First-principles data

Q: What does r2SCAN give for MgScIrRh in F-43m, #216?
A: The unit-cell edge length a is 6.308 Å, the calculated density is 9.641 g/cm³ and the mean nearest-neighbor separation is 2.732 Å.

Task: estimate the PBEsol result for Ba2MgO3 in Immm, #71 (remark: without LO-TO splitting).
Answer: highest phonon wavenumber at q = 0 (without LO–TO splitting) 415 cm-1

Task: estimate the r2SCAN result for ordered GaP0.8Sb0.2 in I-4m2, #119 (at the lattice parameters of In5P4Sb).
Answer: lowest optical phonon frequency at Γ (imaginary shown as negative) 55.45 cm-1

Task: estimate the HSE06 result for LaSc2NC2 in P-3m1, #164.
Answer: bulk elastic modulus 139 GPa

Task: estimate the r2SCAN result for Cs2Bi2O5 in P1, #1 (under uniaxial strain of -2.25% in the [100] direction).
Answer: strain energy 2.775 meV atom⁻¹ and uniaxial stress σ (positive in tension) -1.690 GPa

Q: What does HSE06 give for TiIr5P in P4/mmm, #123?
A: The atomic volume is 14 Å³ per atom.

Q: What does r2SCAN+rVV10 give for Cs2SrMnBr6 in Fm-3m (remark: doubtful)?
A: The CBM effective mass is 1.57 m₀.

Q: What does MACE-MPA-0 (machine-learned potential) give for Ti4GaN2S in P-6m2, #187?
A: The atomic volume is 13 Å³ per atom.

Q: What does HSE06 give for ScSbNi2O6 in R3 (-1.5% biaxial strain in the (11-20) plane, other dimensions held) (remark: not the ground state)?
A: The max. atomic spin moment m_s is 1.734 Bohr magnetons, the strain energy is 6.849 meV atom⁻¹ and the average in-plane stress (σ_xx + σ_yy)/2 (tensile > 0) is -6.988 GPa.
Measurements on unstrained ScSbNi2O6 (R3) find an ordered moment of 1.72 μB (for Ni, 4 K, neutron powder diffraction).

Q: What does PBEsol give for Ag3Pt4Zn in I4/mmm, #139?
A: The atomic volume is 15 Å³ per atom.

Task: estimate the PBEsol result for Cs2PbZnF6 in Fm-3m, #225 (remark: without LO-TO splitting).
Answer: highest phonon wavenumber at q = 0 (without LO–TO splitting) 447 cm-1

Task: estimate the AFQMC result for PbCdSTe in P3m1, #156.
Answer: cohesion energy 2.868 eV per atom